GaIn$_{3}$N$_{3}$As (P3m1) by PET-OMAD-S (machine-learned potential) -> V/N 17.0 Å^3/atom
W2CSe2 (R-3m) by r²SCAN+D3(BJ) -> V/N 16.9 Å^3/atom
PbSb2O6 (C2/m) by r2SCAN -> V/N 15.2 Å^3/atom; vs observed: PbSb2O6 (P-31m): volume = 14.49 Å³/atom (diffraction)
TiAgB (Cmcm), biaxial ε$_{∥}$ = -2.4%, (100) plane by PBEsol -> V/N 12.0 Å^3/atom
L12 ZrAl3 (Pm-3m) by PET-OMAD-S (machine-learned potential) -> V/N 16.9 Å^3/atom; vs observed: ZrAl3 (I4/mmm): volume = 17.34 Å³/atom (diffraction)
CaCuP (P6$_{3}$/mmc) by MS0 -> V/N 18.6 Å^3/atom
Cd$_{3}$HgSeTe$_{3}$ (Amm2) by r2SCAN -> V/N 27.7 Å^3/atom
ZnCdHg$_{2}$SeTe$_{3}$ (Pmm2) by r²SCAN-L -> V/N 32.5 Å^3/atom
Al4P3As (P-4m2), -0.8% uniaxial strain along [100] by r2SCAN -> V/N 21.0 Å^3/atom
MgTaCu$_{2}$ (P4/mmm) by LAK -> V/N 15.5 Å^3/atom
CN (Pnnm), +0.8% biaxial strain in the (010) plane by MACE-MPA-0 (machine-learned potential) -> V/N 6.4 Å^3/atom
Ga$_{3}$BP$_{3}$Sb (Amm2) by PBEsol -> V/N 19.6 Å^3/atom
SnGeS$_{4}$ (I$\bar{4}$), biaxial ε$_{∥}$ = +4.5%, (100) plane by LDA -> V/N 24.7 Å^3/atom
CsLi2BiBr6 (R-3), -0.5% biaxial strain in the (10-10) plane by r2SCAN -> V/N 37.1 Å^3/atom
CuPS$_{3}$ (P4$_{2}$/mnm), at a pressure of 8 GPa by r²SCAN+D4 -> V/N 17.2 Å^3/atom
RuPtGa2 (Fm-3m) by LAK -> V/N 14.5 Å^3/atom
SrIr2In2 (I4/mmm) by AM05 -> V/N 22.1 Å^3/atom
trigonal LaRhBiO6 (P312) by PBEsol -> V/N 14.3 Å^3/atom
hexagonal CdTe, uniaxially strained by +0.5% along [0001] by SCAN -> V/N 35.0 Å^3/atom; vs observed: unstrained CdTe (F-43m): volume = 34.01 Å³/atom (diffraction)
Ni$_{2}$SiO$_{4}$ (Fd$\bar{3}$m), biaxial ε$_{∥}$ = +1.5%, (111) plane by rigid-ion Morse (force field) -> V/N 9.7 Å^3/atom; vs observed: unstrained Ni2SiO4 (Fd-3m): volume = 9.30 Å³/atom (293 K, diffraction)
Pb5S3Se2 (R-3m), -1.5% uniaxial strain along [0001] by HSE06 -> V/N 27.5 Å^3/atom
YLuZr (P3m1) by r2SCAN -> V/N 28.0 Å^3/atom
BiOF (R$\bar{3}$m) by r²SCAN0 -> V/N 15.3 Å^3/atom; vs observed: BiOF (P4/nmm): volume = 14.66 Å³/atom (diffraction)
BaAl$_{2}$O$_{4}$ (Ama2), biaxial ε$_{∥}$ = +1%, (001) plane by SCAN+rVV10 -> V/N 14.8 Å^3/atom; vs observed: unstrained BaAl2O4 (P6322): volume = 14.82 Å³/atom (diffraction)